Computed values

1. HfS2 [#164], on the lattice of HfSe2: HSE06 hybrid DFT computed band gap 2.27 eV; vs measured: unstrained HfS2 (1T octahedral layered, P-3m1): band gap 1.96 eV